Calculated properties

Co-Ta-Ga compound Co2TaGa (Fm-3m)
functional: r2SCAN meta-GGA
equilibrium crystal shape (ECS) elongation: 1
Wulff shape flatness: 1
⟨γ⟩_Wulff: 2.687 J m⁻²
formation energy ΔE_f for a 5 nm crystallite: -0.095 eV per atom
ECS sphericity: 0.95

Lu7BiTa8O32 (lutetium bismuth tantalum oxide) (C2)
functional: r2SCANh
atomic volume: 12.0 Å3/atom

AgCd2GaS4 (silver cadmium gallium sulfide) (I-42m), (102) facet
functional: r2SCAN+rVV10
valence band maximum below the vacuum level: 5.95 eV

SrSnGeO5 (C2/c)
functional: HSE06 hybrid DFT
calculated min. direct gap: 4.42 eV

palladium selenate (C2/c)
functional: r2SCAN meta-GGA
net magnetization: 0.00 Bohr magnetons per atom

B16TeSe15 (Cm)
functional: a fit to the RPA's screening (on r2SCAN's bands)
screening wave vector: 1.29 Å⁻¹

xenotime yttrium phosphate (I41/amd)
functional: HSE06 hybrid DFT
calculated E_g: 7.84 eV
lab value: optical gap 8.55 eV (powder, 7 K, exciton peak in VUV luminescence excitation spectrum)

CdMgSeS (Pca21)
functional: HSE06 hybrid DFT
calculated min. direct gap: 2.78 eV
ρ_calc: 4.01 g/cm3
decomposition energy ΔE_d (compound minus competing phases): 33 meV per atom

Sr3Cu4Ge4 (Immm), (013) surface
functional: r2SCAN meta-GGA
surface energy σ: 0.96 J m⁻²

YbZn2As2 (P-3m1)
functional: r2SCAN meta-GGA
lowest antisite pair formation energy: 2.32 eV

ScTiN2 (scandium titanium nitride) (I41/amd), neutral N vacancy
functional: r2SCAN meta-GGA
net moment change per monovacancy (ΔM_vac): 0.00 μB

Cu3NbTe4 (copper niobium telluride) (I-42m)
functional: r2SCAN+rVV10
ρ_calc: 6.20 g/cm3
decomposition energy ΔE_d (compound minus competing phases): 221 meV per atom
atomization energy per atom: 3.76 eV per atom

Ca-Au-Bi compound Ca3Au2Bi2 (Immm)
functional: r2SCAN meta-GGA
net magnetization: 0.00 Bohr magnetons per atom

Li-Mg-Ga compound LiMgGa2 (F-43m)
functional: r2SCAN+rVV10
calculated E_g: 0.00 eV

La3CuN3 (P4/mmm)
functional: r2SCAN meta-GGA
E_f: -1.29 eV per atom

inverse perovskite InEr3N, (110) facet
functional: r2SCAN meta-GGA
work function φ: 2.81 eV

Li-Pd compound LiPd (P-6m2), (0001) facet
functional: r2SCAN meta-GGA
work function φ: 2.50 eV

Ca3PbS4 (calcium lead sulfide) (Pm-3m)
functional: HSE06 hybrid DFT
calculated E_g: 1.47 eV

Y6Al3O2 (yttrium aluminum oxide) (I4/mmm), (001) facet
functional: r2SCAN+rVV10
surface energy σ: 0.83 J m⁻²

MgPd2Si (magnesium palladium silicide) (Cmcm)
functional: r2SCAN meta-GGA
modulus of elasticity in shear: 50 GPa
Young's modulus (Y): 133 GPa

hafnium titanate (P-421m)
functional: r2SCAN meta-GGA
modulus of elasticity in shear: 113 GPa
Young's modulus (Y): 291 GPa

AlGeTe (R-3m)
functional: r2SCAN+D4
bulk modulus B_0: 30 GPa

HfTa2Se6 (hafnium tantalum selenide) (C2/m)
functional: r2SCAN+D4
atomic volume: 23.4 Å3/atom

Sc8Ti9TaB36 (scandium titanium tantalum boride) (R-3m)
functional: r2SCAN meta-GGA
net magnetization: 0.00 Bohr magnetons per atom

Sn2Mg2Sb3P (C2)
functional: DD-RSH-CAM with spin-orbit coupling
calculated excess of the smallest direct bandgap over the fundamental bandgap at the DD-RSH-CAM level: 0.00 eV

Ga2SiSe (I-42d)
functional: evGW0
calculated E_g: 1.96 eV

BiZn2VO6 (P-1)
functional: G0W0@r2SCAN
calculated difference between the direct and fundamental G0W0 band gaps without excitonic effects: 0.02 eV

Ba2Fe6O11 (barium iron oxide) (Pnnm)
functional: r2SCAN+U
highest magnetic moment on any atom: 3.99 μB
volume magnetization μ_0M: 0.00 T
energy gain of the FM state over the most stable alternative spin configuration: -241 meV per magnetic atom

Rb4SeS (P4/mmm)
functional: HSE06 hybrid DFT
calculated min. direct gap: 2.83 eV
calculated band gap with SOC: 2.77 eV

SbSi15F64 (P-43m), (110) surface
functional: r2SCAN+rVV10
surface energy σ: 0.09 J m⁻²

SrAuAl4Ge2 (strontium gold aluminum germanide) (P4/mmm)
functional: r2SCAN meta-GGA
E_f: -0.44 eV per atom

NbGe (niobium germanide) (Pnma)
functional: r2SCAN meta-GGA
bulk modulus B_0: 169 GPa